## Na3CuI4 in R-3m
PET-OMat-S (machine-learned potential) results
mean atomic volume: 31 Å^3/atom

## PbGeSi4N8 in F-43m
PET-MAD-S 1.6+D3(BJ) (machine-learned potential) results
mean atomic volume: 9 Å^3/atom

## K2TlScBr6 in Fm-3m, at 2 GPa
DFT (PBEsol) results
mean atomic volume: 34 Å^3/atom

## Sr2ZrSnO6 in I4/m, +2% biaxial strain in the (110) plane
rigid-ion Morse (force field) results
mean atomic volume: 14 Å^3/atom

## Si4Ge3C in P-43m
DFT (PBE) results
mean atomic volume: 19 Å^3/atom

## AgAuY2O4 in P-6m2
DFT (PBEsol) results
mean atomic volume: 16 Å^3/atom

## AlB2 in P6/mmm
DFT (r2SCAN) results
mean atomic volume: 8 Å^3/atom

## Mg3Sb2 in P-3m1
PET-OMat-S (machine-learned potential) results
mean atomic volume: 27 Å^3/atom
measured: volume = 26.18 Å³/atom (diffraction)

## θ-tantalum nitride, -3% biaxial strain in the (0001) plane
DFT (PBE) results
mean atomic volume: 10 Å^3/atom
measured: unstrained TaN (P-6m2): volume = 10.78 Å³/atom (diffraction)

## TiZrO4 in R-3m, at 5 GPa
DFT (PBEsol) results
mean atomic volume: 10 Å^3/atom

## Ag2ClBr in P4/mmm
GFN1-xTB (tight binding) results
mean atomic volume: 24 Å^3/atom

## Rh2O3(II)-type indium oxide, -0.5% biaxial strain in the (100) plane
DFT (PBE) results
mean atomic volume: 13 Å^3/atom
measured: unstrained In2O3 (R-3c): volume = 12.61 Å³/atom (diffraction)

## monoclinic HfO2 in P21/c, -1% uniaxial strain along [001]
PET-MAD-S 1.6 (machine-learned potential) results
mean atomic volume: 12 Å^3/atom
measured: unstrained HfO2 (P21/c): volume = 11.53 Å³/atom (diffraction)

## gold in Fm-3m
LAK results
mean atomic volume: 19 Å^3/atom
measured: volume = 16.96 Å³/atom (diffraction)

## W6AlSiC4 in P-6m2, -2% uniaxial strain along [1-100]
MACE-MPA-0 (machine-learned potential) results
mean atomic volume: 12 Å^3/atom

## Mg3Sb2P4 in P-43m, +3.6% biaxial strain in the (001) plane
MACE-MPA-0 (machine-learned potential) results
mean atomic volume: 26 Å^3/atom